DFT results

In3PAsSb (Cm) | r²SCAN | unit cell dimension a 14.51 Å | lattice constant b 4.376 Å | c 6.179 Å | D_calc 5.353 g cm⁻³ | mean nearest-neighbour (NN) spacing 2.622 Å | β angle of the conventional unit cell 115.2 degrees
Ba2AuP (Fm-3m), -0.75% biaxial strain in the (111) plane | r²SCAN | unit cell dimension a 7.861 Å | D_calc 6.874 g cm⁻³ | mean nearest-neighbour (NN) spacing 3.392 Å | shortest Ba nearest-neighbour distance 3.392 Å | longest Ba bond length in the first coordination shell 3.439 Å | perpendicular strain ε_⊥ along the (111) normal 0.698 %
LaInTe2 (R3m) | r²SCAN | unit cell dimension a 4.628 Å | c 24.72 Å | D_calc 5.530 g cm⁻³ | mean nearest-neighbour (NN) spacing 3.283 Å | shortest Te nearest-neighbour distance 3.219 Å | longest Te bond length in the first coordination shell 3.604 Å
LaTiIr₂Ga (I-4m2, #119) | r²SCAN | unit cell dimension a 4.091 Å | c 11.54 Å | D_calc 11.02 g cm⁻³ | mean nearest-neighbour (NN) spacing 2.692 Å
MgCd₄Te₅ (Imm2, #44) | r²SCAN | unit cell dimension a 4.632 Å | lattice constant b 23.12 Å | c 6.529 Å | D_calc 5.283 g cm⁻³ | mean nearest-neighbour (NN) spacing 2.822 Å | Te–neighbour distance averaged over the 4 closest atoms 2.832 Å
Sc₆Al₂CO (Fm-3m, #225) | r²SCAN | unit cell dimension a 8.869 Å | D_calc 3.349 g cm⁻³ | mean nearest-neighbour (NN) spacing 2.396 Å
SiSTe (P2₁/c, #14) | r²SCAN+D3(BJ) | unit cell dimension a 7.460 Å | lattice constant b 7.687 Å | c 6.668 Å | D_calc 3.565 g cm⁻³ | mean nearest-neighbour (NN) spacing 2.262 Å | β angle of the conventional unit cell 113.8 degrees
YScInN3 (Imm2), -0.5% biaxial strain in the (001) plane | r²SCAN | unit cell dimension a 3.310 Å | lattice constant b 4.704 Å | c 9.920 Å | D_calc 6.250 g cm⁻³ | mean nearest-neighbour (NN) spacing 2.298 Å | shortest Y nearest-neighbour distance 2.355 Å
MgMnPt2 (Pmmm), +2.25% uniaxial strain along [110] | r²SCAN | unit cell dimension a 3.461 Å | lattice constant b 4.203 Å | c 4.201 Å | D_calc 12.76 g cm⁻³ | mean nearest-neighbour (NN) spacing 2.722 Å | shortest Mg nearest-neighbour distance 2.722 Å
Cu2AlBSe4 (I-4) | HSE06 | unit cell dimension a 5.465 Å | c 10.39 Å | D_calc 5.143 g cm⁻³ | mean nearest-neighbour (NN) spacing 2.207 Å | shortest Al nearest-neighbour distance 2.399 Å | longest Al bond length in the first coordination shell 2.399 Å
GaAl₄P₄Sb (R3m, #160) | r²SCAN | unit cell dimension a 3.963 Å | c 48.75 Å | D_calc 3.181 g cm⁻³ | mean nearest-neighbour (NN) spacing 2.393 Å
Sc₂SiGeO₇ (Cm, #8), -1.5% (001) biaxial strain | r²SCAN | unit cell dimension a 6.429 Å | lattice constant b 8.470 Å | c 4.868 Å | D_calc 3.875 g cm⁻³ | mean nearest-neighbour (NN) spacing 1.743 Å | shortest Ge nearest-neighbour distance 1.739 Å
La₄Ga₂O (I4/mmm, #139) | PBEsol | unit cell dimension a 4.831 Å | c 15.88 Å | D_calc 6.373 g cm⁻³ | mean nearest-neighbour (NN) spacing 2.698 Å
InGaSSe (Cm, #8), -2.25% (001) biaxial strain | r²SCAN+D3(BJ) | unit cell dimension a 10.71 Å | lattice constant b 3.726 Å | c 5.112 Å | D_calc 5.109 g cm⁻³ | mean nearest-neighbour (NN) spacing 2.439 Å | shortest Ga nearest-neighbour distance 2.351 Å
CdHg2Zn2Te5 (R3m) | r²SCAN | unit cell dimension a 4.502 Å | c 55.74 Å | D_calc 6.528 g cm⁻³ | mean nearest-neighbour (NN) spacing 2.739 Å
K₂ScBiTe₄ (P2/m, #10) | r²SCAN | unit cell dimension a 7.748 Å | lattice constant b 4.432 Å | c 8.542 Å | D_calc 4.994 g cm⁻³ | mean nearest-neighbour (NN) spacing 3.141 Å | β angle of the conventional unit cell 107.2 degrees
Mg₃N₂ (P6₃/mmc, #194), +2% (0001) biaxial strain | r²SCAN | unit cell dimension a 3.523 Å | c 11.96 Å | D_calc 2.608 g cm⁻³ | mean nearest-neighbour (NN) spacing 2.080 Å | shortest N nearest-neighbour distance 2.034 Å | longest N bond length in the first coordination shell 2.243 Å [lab value: unstrained Mg3N2 (cubic, Ia-3): density = 2.71 g/cm³ (298 K)]
Sr₂Cr₂OSe₂F₂ (I4/mmm, #139), external pressure of 12 GPa | r²SCAN | unit cell dimension a 4.041 Å | c 16.93 Å | D_calc 5.898 g cm⁻³ | mean nearest-neighbour (NN) spacing 2.336 Å
SrCu₂O₂ (I4₁/amd, #141), +0.5% (001) biaxial strain | r²SCAN | unit cell dimension a 5.484 Å | c 9.810 Å | D_calc 5.555 g cm⁻³ | mean nearest-neighbour (NN) spacing 1.962 Å | shortest Cu nearest-neighbour distance 1.840 Å | longest Cu bond length in the first coordination shell 1.840 Å [lab value: unstrained SrCu2O2 (I41/amd): a = 5.469, c = 9.826 Å (powder), density = 5.54 g/cm³ (single crystal, X-ray density, X-ray diffraction)]
SiSe (Cmc2₁, #36) | r²SCAN+D3(BJ) | unit cell dimension a 3.501 Å | lattice constant b 14.05 Å | c 3.962 Å | D_calc 3.648 g cm⁻³ | mean nearest-neighbour (NN) spacing 2.298 Å | Si–neighbour distance averaged over the 4 closest atoms 2.329 Å
CsK₃H₄ (I4/mmm, #139), external pressure of 3 GPa | r²SCAN | unit cell dimension a 5.584 Å | c 11.05 Å | D_calc 2.451 g cm⁻³ | mean nearest-neighbour (NN) spacing 2.695 Å | shortest Cs nearest-neighbour distance 2.792 Å | longest Cs bond length in the first coordination shell 2.952 Å
chalcopyrite MgSiAs₂ (I-42d, #122), -3% (001) biaxial strain | HSE06 | unit cell dimension a 5.743 Å | c 11.12 Å | D_calc 3.663 g cm⁻³ | mean nearest-neighbour (NN) spacing 2.408 Å | shortest Mg nearest-neighbour distance 2.582 Å | longest Mg bond length in the first coordination shell 2.582 Å [lab value: unstrained MgSiAs2 (I-42d): a = 5.908, c = 10.6 Å]
Ba2In6BiSb (Amm2) | r²SCAN | unit cell dimension a 6.894 Å | lattice constant b 6.918 Å | c 13.70 Å | D_calc 6.582 g cm⁻³ | mean nearest-neighbour (NN) spacing 3.100 Å
PdAu₂In (P4/mmm, #123) | r²SCAN | unit cell dimension a 4.079 Å | c 4.195 Å | D_calc 14.63 g cm⁻³ | mean nearest-neighbour (NN) spacing 2.885 Å
BiAsSe₃ (R3m, #160), external pressure of 2 GPa | r²SCAN+D3(BJ) | unit cell dimension a 3.916 Å | c 27.82 Å | D_calc 7.023 g cm⁻³ | mean nearest-neighbour (NN) spacing 2.742 Å | shortest Se nearest-neighbour distance 2.637 Å | longest Se bond length in the first coordination shell 3.017 Å
SrZn₂ (P6/mmm, #191) | PBEsol | unit cell dimension a 4.468 Å | c 4.178 Å | D_calc 5.019 g cm⁻³ | mean nearest-neighbour (NN) spacing 2.826 Å
Na₂YBiTe₃Se (Pm, #6), -2% (010) biaxial strain | r²SCAN | unit cell dimension a 7.496 Å | lattice constant b 4.415 Å | c 7.680 Å | D_calc 5.562 g cm⁻³ | mean nearest-neighbour (NN) spacing 3.006 Å | shortest Bi nearest-neighbour distance 3.025 Å
FeSn₂ (P4/mmm, #123) | r²SCAN | unit cell dimension a 3.182 Å | c 6.145 Å | D_calc 7.825 g cm⁻³ | mean nearest-neighbour (NN) spacing 2.766 Å | Sn–neighbour distance averaged over the 5 closest atoms 2.799 Å
Ba₂Cu₂STeSe (Cm, #8), +2% (001) biaxial strain | HSE06 | unit cell dimension a 12.92 Å | lattice constant b 4.383 Å | c 7.900 Å | D_calc 5.662 g cm⁻³ | mean nearest-neighbour (NN) spacing 2.644 Å | shortest Ba nearest-neighbour distance 3.015 Å
Cu2AlGa3O8 (R-3m) | PBEsol | unit cell dimension a 5.881 Å | c 14.14 Å | D_calc 5.780 g cm⁻³ | mean nearest-neighbour (NN) spacing 1.945 Å
NbCoSi (F-43m, #216), uniaxial [111] strain of +1.5% | r²SCAN | unit cell dimension a 5.609 Å | D_calc 6.774 g cm⁻³ | mean nearest-neighbour (NN) spacing 2.420 Å | shortest Si nearest-neighbour distance 2.419 Å | longest Si bond length in the first coordination shell 2.459 Å | mean lateral strain ε_lat -0.387 %
TaAu₂Cu (P4mm, #99) | r²SCAN | unit cell dimension a 2.870 Å | c 7.793 Å | D_calc 16.51 g cm⁻³ | mean nearest-neighbour (NN) spacing 2.736 Å